Computed values

Within sX-LDA, the (010) surface of SnO (P2₁2₁2₁, orthorhombic) (10.9 Å film) is found to have a calculated band gap of 1.6 eV. Experimentally, bulk SnO (P4/nmm) has a band gap of 0.7 eV. Zr₈Cr₃Pt (C222, orthorhombic) was studied in MACE-MPA-0 (machine-learned potential), where its highest zone-centre vibration of the computed cell equals 177.5 cm⁻¹. Within HSE06, v_Ti⁰ (3-fold site) in Ti₇As₂S₂ (Imm2, orthorhombic) (33-atom cell, from the pure elements) (remark: doubtful: it includes the strain energy of another functional's geometry) is found to have a formation energy of 2.7 eV. Sb_Se in a sheet of BiSeBr (1 in 12) was studied in r²SCAN+D3(BJ)-ATM, where its net spin moment of the cell equals 1 μB and its largest spin moment on one atom equals 0.260 μB. Krᵢ⁰ in PdCuP₂O₇ (C2, monoclinic) (33-atom cell) was studied in PBEsol (remark: not the ground state), where its largest shift of a host atom equals 0.760 Å. W_Hf in HfCo₂Ga (P6₃/mmc, hexagonal) (12.5% W) was studied in LDA, where its density of states within about 0.4 eV of the Fermi level equals 1.089 states/eV per atom. Al₂Te₃ (Cc, monoclinic) was studied in HSE06, where its calculated band gap equals 2.2 eV. In experiments on Al2Te3 (phase not stated), the band gap is 2.4 eV. Within PBEsol, La₂YSn (P4/mmm, tetragonal) is found to have a formation energy of -0.5 eV per atom. Se_I in a sheet of RhClI₂ (1 in 16) was studied in r2SCAN, where its net spin moment of the cell equals 1 μB and its largest spin moment on one atom equals 0.424 μB. The (001) surface of wolframite-type FeVO₄ (P2/c, monoclinic) (7.1 Å film) was studied in r2SCAN (remark: not the ground state), where its electron affinity equals 5.7 eV. BaCaCuN (Cmcm, orthorhombic) was studied in PET-OMat-S (machine-learned potential), where its formation energy equals -0.4 eV per atom. Within r²SCAN+D3(BJ), Hf2Pt3S7Se3 (Cm) is found to have a volume of 21 Å³ per atom. V_W⁰ in WPd₂ (Immm, orthorhombic) (27-atom cell, Pd-rich) was studied in r²SCAN+rVV10, where its formation energy equals 1.7 eV. Ta₃NbS₈ (Immm, orthorhombic) was studied in r2SCAN, where its formation energy equals -1.1 eV per atom. A neutral N interstitial in Ta5V5Si6 (Amm2) (32-atom cell) was studied in PBEsol, where its density of states within about 0.4 eV of the Fermi level equals 0.625 states/eV per atom. 1T-TaS₂ was studied in LDA, where its density of states within about 0.4 eV of the Fermi level equals 0.475 states/eV per atom.